crystal; space group; lab value; method; remark; result
Au in Al at 550 K; -; -; DFT (r2SCAN); -; "ΔG_seg at grain boundaries -0.470 eV; grain boundary segregation energy for the lowest-energy site -0.527 eV; volume increase per atom of solute in solid solution 0.616 Å^3"
Im-3m Mo(110) on C2/c LiTa3O8(110), fit 2; -; -; r2SCAN+rVV10; -; "shortest distance across the interface 2.07 Å; dipole-induced potential shift at the interface -1.17 eV"
P-3m1 Ag2F(01-11) on Cmce Ba2PdF6(100); -; -; r2SCAN+rVV10 with HSE06 band edges; this method failed a lab check: a barrier's change between two metals on one substrate; "n-type SBH 1.78 eV; p-type SBH 2.25 eV"
In0.5Ga0.5P/In0.25Al0.75P on GaAs(001); -; -; HSE06 + SOC; -; "band offset CBM(second layer) − CBM(first layer) -0.227 eV; band offset VBM(first layer) − VBM(second layer) 0.336 eV; calculated energy gap of the first layer 1.94 eV; calculated energy gap of the second layer 2.05 eV"
P21/m HfTe3(001) on Pbca ZnSb(001); -; -; r2SCAN+rVV10; -; "shortest distance across the interface 2.72 Å; dipole-induced potential shift at the interface 0.139 eV"
InGaSb (25% In)/AlGaSb (12.5% Al) (substrate: InAs(001)); -; -; HSE06 + SOC; -; "band offset CBM(second layer) − CBM(first layer) 0.185 eV; band offset VBM(first layer) − VBM(second layer) 0.137 eV; calculated energy gap of the first layer 0.411 eV; calculated energy gap of the second layer 0.733 eV"
ordered Hf0.5Zr0.5; Pmma, No. 51; -; DFT (r2SCAN); -; compression modulus 103 GPa
hexagonal MoS2(0001) on top of GdScO3(110); -; -; r2SCAN+rVV10; -; "ideal work of separation 0.414 J/m²; shortest distance across the interface 2.99 Å; dipole-induced potential shift at the interface 0.421 eV"
interface between Pb(111) and MgF2(101) (rutile type); -; -; r2SCAN+rVV10; -; film–substrate separation 2.92 Å
Mo2Ni6P3; Pmmn, No. 59; -; DFT (r2SCAN); -; atomic volume 11.5 Å3/atom
hexagonal GaN(11-20) on top of TiO2(101) [I4_1/amd], lattice match 2; -; -; r2SCAN+rVV10; -; "ideal work of separation 0.875 J/m²; shortest distance across the interface 1.92 Å; dipole-induced potential shift at the interface 0.187 eV"
I41/amd Sn(101) on Pnma PtSi(011); -; -; r2SCAN+rVV10; -; "ideal work of separation 1.53 J/m²; shortest distance across the interface 2.66 Å; contact potential -0.946 eV"
Ni3P; I-4; volume = 10.98 Å³/atom (diffraction); DFT (r2SCAN); -; atomic volume 10.6 Å3/atom
I4/mmm MoSi2(110) on P63/mmc AlTi4N3(0001); -; -; r2SCAN+rVV10; -; "ideal work of separation 4.97 J/m²; shortest distance across the interface 2.47 Å; contact potential -0.709 eV"
P63/mmc InSe(0001) on F-43m BAs(111)B; -; -; r2SCAN+rVV10 with HSE06 band edges; -; "band offset VBM(film) − VBM(substrate) -0.302 eV; band offset CBM(film) − CBM(substrate) -0.934 eV"
Nb5B6(010) on top of La2SiO5(010), lattice match 2; -; -; r2SCAN+rVV10; -; "shortest distance across the interface 2.06 Å; dipole-induced potential shift at the interface 2.20 eV"
NbAs2(001)/Mg3P2(110) interface; -; -; r2SCAN+rVV10 with HSE06 band edges; this method failed a lab check: a barrier's change between two metals on one substrate; "n-type SBH 0.441 eV; p-type SBH 1.79 eV"
Fm-3m Pt(100) on Cmme Pb2OClF(010); -; -; r2SCAN+rVV10; this method failed a lab check: work of separation; ideal work of separation 1.01 J/m²
Fm-3m Pt(111) on P21/c Ba2TiO4(001); -; -; r2SCAN+rVV10; this method failed a lab check: work of separation; ideal work of separation 0.877 J/m²
NdCu2Al5; Immm, No. 71; -; DFT (r2SCAN); -; atomic volume 17.1 Å3/atom
Ba2SnO4(001) on top of SiC2N4(100); -; -; r2SCAN+rVV10; -; "ideal work of separation 0.641 J/m²; shortest distance across the interface 1.58 Å; dipole-induced potential shift at the interface -2.60 eV"
MnNi5; Cmmm, No. 65; -; DFT (r2SCAN); -; compression modulus 197 GPa
film of Al4C3(0001) on Ge(111), lattice match 2; -; -; r2SCAN+rVV10 with HSE06 band edges; -; "band offset VBM(film) − VBM(substrate) -1.66 eV; band offset CBM(film) − CBM(substrate) -0.189 eV"
R-3m AgInO2(01-12) on P42/mnm SnO2(110), fit 2; -; -; r2SCAN+rVV10 with HSE06 band edges; -; "band offset VBM(film) − VBM(substrate) 1.83 eV; band offset CBM(film) − CBM(substrate) 0.590 eV"